CrB-type ZrSi, biaxial ε∥ = +2%, (010) plane / WC / density of states within about 0.2 eV of the Fermi level: 0.316 states/eV per atom
MoCu2 (#139) / r²SCAN / volume: 13 Å³/atom
BiNbO4 (#141) / MS1 / volume: 16 Å³/atom; vs measured: BiNbO4 (P-1): volume 13.55 Å³/atom (diffraction)
CuInSn (#216) / GGA-PBEsol / volume: 21 Å³/atom
KNaS (#62), with the lattice vectors of KCuS / PET-OMAD-S (machine-learned potential) (remark: without LO-TO splitting) / top optical phonon: 398 cm-1
Al2Zr2O7 (Fd-3m) / MACE-MPA-0 (machine-learned potential) / energy of formation: -2.6 eV/atom
CuSc2InN (P4/mmm) / MACE-MPA-0 (machine-learned potential) / elastic constant C44: 76.57 GPa / Poisson's ratio (Hill average): 0.217 / longitudinal speed of sound in a polycrystal: 5.230 km/s / transverse speed of sound in a polycrystal: 3.144 km/s / elastic Debye temperature: 411.8 K
Al6SbAs5 (Cm), on the lattice of Ga6SbAs5 / r²SCAN (remark: without LO-TO splitting) / top optical phonon: 420 cm-1
Cs3TaS2Se2 (#42), (001)-plane biaxial strain: +2%, cell clamped out of plane / MACE-MPA-0 (machine-learned potential) (remark: without LO-TO splitting) / top optical phonon: 402 cm-1
AlInP2 (Cm) / PET-OMAD-S (machine-learned potential) / shear modulus (Hill average): 34.15 GPa / Young's modulus (Hill average): 88.74 GPa / highest zone-centre vibration of the computed cell: 415.7 cm⁻¹ / energy of mixing from InP and AlP in the P63mc structure: 14.62 meV/atom / Poisson's ratio (Hill average): 0.299 / Vickers hardness (empirical estimate): 5.157 GPa
AlSiS3 (#12) / r2SCAN+D3(BJ) / mean electron mass: 0.42 m_e
ZrSi3CGe3 (#38) / GGA-PBEsol / energy of formation: 0.1 eV/atom
VNIF3 (#2) / HSE06+D3(BJ) / bulk modulus: 17 GPa
PdNiSn4 (#123), under 4 GPa pressure / r2SCAN+rVV10 / density of states within about 0.2 eV of the Fermi level: 0.365 states/eV per atom
Sr2SeH2 (#164) / PBE0-1/3 / volume: 22 Å³/atom
In2GaAlAsSb3 (#8) / GGA-PBEsol / energy of formation: -0.1 eV/atom
Al4NPAs2 (#111), biaxial ε∥ = +1%, (001) plane / HSE / calculated band gap: 0.7 eV
In3Al2P2Bi3 (#160) / r2SCAN+SOC / energy of formation: -0.1 eV/atom
YGaO2S (P4mm) / HSE / elastic constant C33: 188.6 GPa / elastic constant C44: 43.14 GPa / Poisson's ratio (Hill average): 0.280 / longitudinal speed of sound in a polycrystal: 6.403 km/s / transverse speed of sound in a polycrystal: 3.538 km/s / elastic Debye temperature: 471.9 K
Cu4Zn3Al (#139) / HSE / density of states within about 0.2 eV of the Fermi level: 0.171 states/eV per atom / shear modulus (Hill average): 48.46 GPa / Young's modulus (Hill average): 127.3 GPa / elastic constant C11: 226.5 GPa / elastic constant C12: 9.35 GPa / elastic constant C13: 106.6 GPa
SrGaSi (#187) / GGA-PBEsol / density of states within about 0.2 eV of the Fermi level: 0.371 states/eV per atom / mean Fermi velocity: 6.212 10⁵ m/s / Drude plasma energy (mean over directions): 4.181 eV / Drude plasma energy (in the basal plane): 4.623 eV / Drude plasma energy (along c): 3.115 eV / resistivity times mean free path, ρλ (mean over directions): 18.72 10⁻¹⁶ Ω m²
SrScAgTe3 (#63) / GW (G0W0@HSE06) / calculated band gap: 1.5 eV
InAl2N3 (#156), +1.5% uniaxial deformation along [0001] / HSE / calculated band gap: 2.2 eV
RbZnSb (#187) / HSE / volume: 34 Å³/atom